DFT results

Task: estimate the HSEsol result for TiO5S in Pnma.
Answer: net magnetization 0.00 μB per atom

Task: estimate the r2SCAN+U result for MgGaTiP3O12 in R3c.
Answer: net magnetization 0.00 μB per atom

Q: What does r2SCAN+rVV10 give for CdMn2Cl6 in P-31m (remark: the magnetic order is undecided)?
A: The net magnetization is 1.11 μB per atom.

Q: What does DFT-HSE06 give for TiGeO4 in Cmmm?
A: The net magnetization is 0.00 μB per atom.

Q: What does DFT-r2SCAN give for Ag3Se4Cl in R3m?
A: The net magnetization is 0.00 μB per atom.

Q: What does r2SCAN+rVV10 give for SnAc3Se2 in C2/c?
A: The net magnetization is 0.00 μB per atom.

Task: estimate the DFT-r2SCAN result for Al4CaO7 in Pnma.
Answer: net magnetization 0.00 μB per atom

Q: What does r2SCAN+rVV10 give for CeO in Fm-3m?
A: The net magnetization is 0.00 μB per atom.

Task: estimate the r2SCAN+rVV10 result for BiTl2SbTe4 in P2/m.
Answer: net magnetization 0.00 μB per atom

Q: What does DFT-r2SCAN give for Ru3Ni in P6_3/mmc?
A: The net magnetization is 0.00 μB per atom.

Task: estimate the DFT-r2SCAN result for TlRhSm4 in F-43m (remark: 4f moments left out).
Answer: net magnetization 0.00 μB per atom

Q: What does r2SCAN+rVV10 give for ZrInS2 in P-3m1?
A: The net magnetization is 0.00 μB per atom.

Q: What does DFT-r2SCAN give for SnPr4Te3 in I4/mmm (remark: 4f moments left out)?
A: The net magnetization is 0.00 μB per atom.

Q: What does r2SCAN+rVV10 give for Rb2GeS3 in C2/m?
A: The net magnetization is 0.00 μB per atom.

Task: estimate the DFT-r2SCAN result for GdBa2O4 in I4/mmm.
Answer: net magnetization 0.86 μB per atom

Q: What does DFT-r2SCAN give for PbLi2GeO4 in I-42m?
A: The net magnetization is 0.00 μB per atom.

Q: What does DFT-r2SCAN give for Ga4PtCe in Cmcm (remark: the magnetic order is undecided)?
A: The net magnetization is 0.00 μB per atom.

Task: estimate the DFT-r2SCAN result for ZrLi2O3 in C2/m.
Answer: net magnetization 0.00 μB per atom

Q: What does DFT-HSE06 give for PbLi2GeS4 in I-42m?
A: The net magnetization is 0.00 μB per atom.

Q: What does DFT-r2SCAN give for Ni6ScGe6 in P6/mmm?
A: The net magnetization is 0.00 μB per atom.

Q: What does DFT-r2SCAN give for Ti3La4O12 in R-3?
A: The net magnetization is 0.00 μB per atom.

Q: What does DFT-r2SCAN give for GaCo4Fe7 in P-1?
A: The net magnetization is 2.20 μB per atom.

Task: estimate the DFT-r2SCAN result for Ti4Ge3Si in P2_1/m.
Answer: net magnetization 0.00 μB per atom

Task: estimate the DFT-r2SCAN result for MnY2Si2 in C2/m.
Answer: net magnetization 0.00 μB per atom

Measurements on CeTiGe3 (P63/mmc) find a saturation moment per atom of 0.344 μB (hexagonal perovskite BaNiO3-type, 2 K, magnetization).
Q: What does DFT-r2SCAN give for CeTiGe3 in P63/mmc (remark: the magnetic order is undecided)?
A: The net magnetization is 0.00 μB per atom.

Q: What does optB86b-vdW give for CdSbP in P3m1?
A: The net magnetization is 0.00 μB per atom.

Task: estimate the DFT-r2SCAN result for VRb2F4 in I4/mmm.
Answer: net magnetization 0.00 μB per atom

Q: What does DFT-r2SCAN give for Al3Ba3Si2 in P6_3/mmc?
A: The net magnetization is 0.00 μB per atom.

Q: What does DFT-r2SCAN give for ZrMoP in P-62m?
A: The net magnetization is 0.00 μB per atom.

Task: estimate the DFT-r2SCAN result for Zn3Ta3N in Fd-3m.
Answer: net magnetization 0.00 μB per atom

Task: estimate the DFT-r2SCAN result for Fe2Ti4As3 in Amm2.
Answer: net magnetization 0.00 μB per atom

Task: estimate the DFT-r2SCAN result for ZnCoSc2 in P4/mmm.
Answer: net magnetization 0.00 μB per atom